rVV10 gives AsLaRh (I4_1md) an average volume per atom of 22.9 Å^3/atom. In the lab, AsLaRh (I41md) shows a volume of 21.84 Å³/atom (diffraction).
HSE12 gives AuIn2Sc3 (P4/mmm) an average volume per atom of 21.5 Å^3/atom.
HSE06 hybrid DFT predicts that HfMoN2 (Pmmn) has an average volume per atom of 10.7 Å^3/atom.
GGA-PBEsol predicts that Mg3Ir2PdIn3 (P-62m) has an average volume per atom of 17.4 Å^3/atom.
HSE06 hybrid DFT gives NaAlVO4 (I-4) an average volume per atom of 14.7 Å^3/atom.
GGA-PBEsol gives barium gallate (I4_1/a) an average volume per atom of 13.8 Å^3/atom.
HSE06 hybrid DFT gives AuBr2Cs (C2/m) an average volume per atom of 57.9 Å^3/atom.
HSE06 hybrid DFT predicts that Cd2MgSe2Te (Immm) has an average volume per atom of 23.9 Å^3/atom.
GGA-PBEsol predicts that AlIn2N4Y (Cmmm) has an average volume per atom of 11.9 Å^3/atom.
HSE06 hybrid DFT gives Ca2KP2Rb (P4mm) an average volume per atom of 32.3 Å^3/atom.
PET-OMat-S (machine-learned potential) predicts that Au3Cu2In (P-6m2) has an average volume per atom of 17.0 Å^3/atom.
vdW-DF3-opt1 predicts that CuMgTiZn (F-43m) has an average volume per atom of 14.7 Å^3/atom.
HSE06 hybrid DFT gives GaMnRu2 (R-3m) an average volume per atom of 13.4 Å^3/atom.
r2SCAN meta-GGA gives HgMg3SeTe3 (R3m) an average volume per atom of 32.3 Å^3/atom.
r2SCAN meta-GGA gives BeCdGe2P4 (I-4) an average volume per atom of 19.9 Å^3/atom.
DFT-LDA predicts that Pt2Cu2AsPS4 (Cm) has an average volume per atom of 16.4 Å^3/atom.
SCAN gives Cr4N (Cmmm) (pressurized to 2.5 GPa) an average volume per atom of 10.1 Å^3/atom.
SevenNet-l3i5 (machine-learned potential) gives AgCaCu2Zn2 (P-3m1) an average volume per atom of 17.7 Å^3/atom.
r2SCAN meta-GGA gives ZrPtCoAl (F-43m) (remark: not the ground state) an average volume per atom of 15.7 Å^3/atom.
r2SCAN meta-GGA gives Al2Cu3O6Sc (P-3m1) an average volume per atom of 10.8 Å^3/atom.
GGA-PBEsol gives Au2NiPdSb8 (I4/mmm) an average volume per atom of 24.1 Å^3/atom.
PET-MAD-S 1.6 (machine-learned potential) gives RbLi2SbBr6 (R-3) an average volume per atom of 34.4 Å^3/atom.
DFT-LDA gives Ge3Si5 (R3m) an average volume per atom of 20.3 Å^3/atom.
r2SCAN meta-GGA predicts that Al2In2N3Sb (Pmm2) has an average volume per atom of 18.1 Å^3/atom.
r²SCAN+D3(BJ) predicts that zinc-blende boron phosphide (F-43m) (biaxially strained by -2.4% in the (111) plane) has an average volume per atom of 11.0 Å^3/atom. When unstrained BP (F-43m) is measured, the volume is 11.77 Å³/atom (diffraction).
MACE-MPA-0 (machine-learned potential) predicts that HgSnYb (P6_3mc) (biaxially strained by -2% in the (0001) plane) has an average volume per atom of 25.2 Å^3/atom.
PBEsol+U predicts that CaCdS3Zn (Cm) has an average volume per atom of 24.5 Å^3/atom.
DFT-LDA predicts that SbY2Zn (Amm2) has an average volume per atom of 23.9 Å^3/atom.
PET-OMat-S (machine-learned potential) predicts that B2CPt2Sr (I4/mmm) has an average volume per atom of 13.6 Å^3/atom.
DFT-LDA predicts that diarsenic trisulfide (C2/m) (remark: doubtful: it relaxed to a cell whose proportions differ from the given one's by over 8%) has an average volume per atom of 19.6 Å^3/atom. As measured, As2S3 (P21/c) has a volume of 23.38 Å³/atom (diffraction).
MACE-MPA-0 (machine-learned potential) gives Al2MgO6Sn (R3) (biaxially strained by +1% in the (0001) plane) an average volume per atom of 10.2 Å^3/atom.
r2SCAN meta-GGA gives TaIr (P4/mmm) (+1% uniaxial strain along [100]) an average volume per atom of 15.9 Å^3/atom. Measurements on unstrained TaIr (Pmma) find a volume of 15.47 Å³/atom (diffraction).